- CaYAgHgO4 (space group P2/m): r2SCAN formation energy -2.20 eV per atom
- RhVO4 (space group Cc): r2SCAN formation energy -1.84 eV per atom
- YAgZnAs2 (space group P3m1): HSE06 formation energy -0.76 eV per atom
- Ba2Si3O8 (space group P2_1): r2SCAN formation energy -3.20 eV per atom [experimental value: Ba2Si3O8 (P21/c): formation enthalpy -965.4 kcal/mol (298 K)]
- ordered ZrSe0.25S1.75 (space group P3m1): r2SCAN formation energy -1.77 eV per atom
- Mg3Ru(SO4)4 (space group C2/m): HSE06 formation energy -1.79 eV per atom
- Ag5Al (space group P-62m): r2SCAN formation energy -0.03 eV per atom
- Zn16S15 (space group I-43m): r2SCAN formation energy -0.89 eV per atom
- Nb2C (space group Pbcn): r2SCAN formation energy -0.57 eV per atom [experimental value: Nb2C (phase not stated): formation enthalpy -195 kJ/mol (298 K)]
- HfZr2Ag2N2 (space group R-3m): r2SCAN formation energy -1.05 eV per atom
- Y5Ge3 (space group P63/mcm): r2SCAN formation energy -0.93 eV per atom [experimental value: formation enthalpy -719 kJ/mol (give or take 0.052, at 298 K)]
- Li2MgSiTe4 (space group Pc): r2SCAN formation energy -0.76 eV per atom
- Li3Nb2WO6 (space group P-1): r2SCAN formation energy -2.39 eV per atom
- V2Se9 (space group C2/c): r²SCAN+rVV10 formation energy -0.47 eV per atom
- Cs2TeO4 (space group Pnma): r²SCAN+rVV10 formation energy -1.58 eV per atom
- Li2LaScO4 (space group I-42m): HSE06 formation energy -2.92 eV per atom
- Ba3Al12S20 (space group Pmn2_1): r2SCAN formation energy -1.48 eV per atom
- Rb3Ti8O17 (space group Cm): r2SCAN formation energy -3.15 eV per atom
- Mg4FeO5 (space group I4/m): r²SCAN+U formation energy -2.72 eV per atom
- LuTe3 (space group P21): r²SCAN+rVV10 formation energy -0.86 eV per atom
- ZnIn2SiP4 (space group Pc): r²SCAN+rVV10 formation energy -0.36 eV per atom
- Nb2WO8 (space group Pmn2_1): r2SCAN formation energy -2.67 eV per atom
- FeAl7(BAs4O16)(AsO4)5 (space group C2): r²SCAN+U formation energy -2.14 eV per atom
- LiMgCdAlTe4 (space group I-4): HSE06+D3 formation energy -0.76 eV per atom